WMoSe2Te2 (P3m1, trigonal), (0001) in-plane biaxial strain of -1% / PW91 / theoretical smallest direct gap: 1.197 eV
Ga3AlN4 (P3m1) / GW (G₀W₀@PBE) / theoretical smallest direct gap: 3.358 eV [experiment: Ga3AlN4 (alloy, P63mc): band gap 3.95 eV (film, 106 nm, 300 K, spectroscopic ellipsometry)]
Hf3Si3N8 (Pm, monoclinic) / WC / theoretical smallest direct gap: 2.156 eV
Ba2TiSnO6 (Fm-3m), at 6 GPa / HSE / theoretical smallest direct gap: 4.847 eV